zinc-blende ZnSe (F-43m, cubic) | r2SCAN+D3 | Γ-point TO mode frequency: 210 cm^-1 [lab value: zone-centre TO phonon = 213 cm⁻¹ (cubic, 298 K, Raman scattering)]
zircon-type lutetium(III) phosphate (I41/amd, tetragonal) | optB86b-vdW | a: 6.815 angstrom | lattice parameter c: 5.982 angstrom [lab value: a = 6.792, c = 5.954 Å (zircon)]
bismuth orthosilicate (I-43d, cubic) | revPBE+D3 | high-frequency relative permittivity: 4.29
dimercury difluoride (I4/mmm, tetragonal) | rev-vdW-DF2 | volume per atom: 19.0 Å3/atom [lab value: volume = 18.25 Å³/atom (diffraction)]
Ba2ZnV2O8 (P21/c, monoclinic) | rev-vdW-DF2 | E_f: -2.76 eV per atom
AgBiP2Se6 (R-3, rhombohedral) | r2SCANh | volume per atom: 27.2 Å3/atom [lab value: volume = 25.30 Å³/atom (293 K, diffraction)]
spinel cadmium selenochromite (Fd-3m, cubic) | r2SCAN+rVV10 | volume per atom: 22.2 Å3/atom [lab value: volume = 22.12 Å³/atom (diffraction)]
Dy2S3 (Pnma) | HSE (remark: 4f levels left out) | calculated minimum direct band gap: 1.51 eV [lab value: band gap = 1.77 eV (orthorhombic)]
magnesium gallium sulfide (C2/c, monoclinic) | HSE06+D3 | E_f: -1.09 eV per atom
europium diselenide (I4/mcm, tetragonal) | vdW-DF3-opt2 | volume per atom: 25.1 Å3/atom
B2 IrAl (Pm-3m, cubic) | BLYP | E_f: -0.96 eV per atom [lab value: formation enthalpy = -185 kJ/mol (give or take 0.018, by direct synthesis calorimetry)]
skutterudite PrRu4P12 | optB86b-vdW | bulk elastic modulus: 167 GPa [lab value: bulk modulus = 207 GPa (filled skutterudite)]
BaV2O5(SeO3) (Pnma) | HSE06+D3 | calculated energy gap: 3.34 eV [lab value: band gap = 2.13 eV (powder, UV-vis diffuse reflectance)]
CsDyZnTe3 (Cmcm, orthorhombic) | GGA-PBEsol | E_f: -1.08 eV per atom
foordite (tin niobate), with r2SCAN cell and atomic positions | r2SCAN with independent particles and HSE06's gap, where absorption reaches 1 per μm (remark: by direct transitions alone, 0.13 eV above the indirect gap) | calculated optical band gap energy: 2.64 eV [lab value: optical gap = 2.33 eV (roughly, with about 2.45 eV in most powders from a flux, at an unstated temperature, by diffuse reflectance)]
rhombohedral SbI3 (R-3) | revPBE (remark: it relaxed far from the starting structure) | E_f: -0.37 eV per atom [lab value: formation enthalpy = -23 kcal/mol (BiI3 type, 298 K)]
trippkeite (copper(II) metaarsenite) | MS2 | isotropic shear modulus: 14.6 GPa | aggregate Young's modulus: 37.3 GPa | orientation-averaged Poisson's ratio: 0.277 | C11: 26.6 GPa | C12: 19.2 GPa | C13: 13.9 GPa
γ-trigermanium tetranitride (Fd-3m, cubic) | r²SCAN | bulk elastic modulus: 243 GPa [lab value: bulk modulus = 322 GPa (laser ultrasonics)]
rock-salt YS (Fm-3m) | GGA-PBEsol | volume per atom: 20.3 Å3/atom [lab value: volume = 20.65 Å³/atom (diffraction)]
potassium blue bronze (K3Mo10O30) | GGA-PBEsol | volume per atom: 14.2 Å3/atom [lab value: volume = 14.08 Å³/atom (diffraction)]
rhombohedral bismuth iron oxide | r2SCAN0 | volume per atom: 12.4 Å3/atom [lab value: volume = 12.46 Å³/atom (298 K, diffraction)]
cobalt monoboride (Pnma, orthorhombic) | GGA-PBE | net magnetic moment μ: 0.00 Bohr magnetons per atom
rock-salt ytterbium(III) phosphide | LAK | m_spin(Yb): 0.67 μB [lab value: ordered moment = 0.79 μB (for Yb)]
Th7Rh3 (P63mc) | r²SCAN | cohesive energy per atom: 6.40 eV per atom